Calculated properties

At the MACE-MPA-0 (machine-learned potential) level, rutile-type VF<sub>2</sub> (biaxial ε<sub>∥</sub> = +0.5%, (001) plane) shows a lowest optical phonon at the zone centre (negative if imaginary) of 72.24 cm⁻¹.
As measured, Pt3Fe (Cu3Au type, Pm-3m) has an ordered moment of 3.3 μB (for Fe, 0 K, saturation moment). At the TPSS level, Pt<sub>3</sub>Fe in Cmmm shows a density of states within about 0.2 eV of the Fermi level of 0.939 states/eV per atom, a mean Fermi velocity of 3.881 10⁵ m/s, a spin polarisation near the Fermi level of -33.65 % and a largest spin moment on one atom of 3.126 μB.
According to rSCAN, LuVS4 in I41/amd has a hole mass (harmonic mean over directions) of 1.124 m_e.
According to PET-OMat-S (machine-learned potential), WNbO4 in P-421m (remark: doubtful: it relaxed to a cell whose proportions differ from the given one's by over 8%; without LO-TO splitting) has a highest zone-center phonon frequency of 738 cm⁻¹.
In the lab, unstrained HgSe (F-43m) shows a volume of 28.07 Å³/atom (diffraction). According to PBEsol, zinc-blende HgSe in F-43m (-1.2% biaxial strain in the (111) plane) has a volume of 28.6 Å³ per atom.
At the PBE level, AuAg in Pm-3m shows a density of 13.96 g/cm³, a mean distance to the nearest neighbour of 2.866 Å, a lattice constant a of 3.310 Å and a shortest distance from Au to another atom of 2.866 Å.
According to PBE, AuSn<sub>8</sub>Sb in C222 has a volume of 28.3 Å³ per atom.
At the LDA level, Al8Te2Se3S3 in Cm shows a mean electron effective mass of 0.47 electron masses.
According to PBE, B1 LaAs (at a pressure of 3 GPa) (remark: without LO-TO splitting) has a highest zone-center phonon frequency of 134 cm⁻¹.
At the PBEsol level, SrAl<sub>2</sub>GeO<sub>6</sub> in P4/mmm (at a pressure of 2 GPa) shows a lattice constant a of 3.733 Å, a lattice constant c of 7.389 Å, a density of 5.004 g/cm³ and a mean distance to the nearest neighbour of 2.000 Å.
According to PBEsol, ordered Mg<sub>0.5</sub>Zn<sub>0.5</sub>PbSb<sub>2</sub> in I-4 has a formation energy of 0.06 eV per atom.
At the SevenNet-0 (machine-learned potential) level, Fe<sub>2</sub>PtCo in I4/mmm shows a lowest optical phonon at the zone centre (negative if imaginary) of 103.7 cm⁻¹.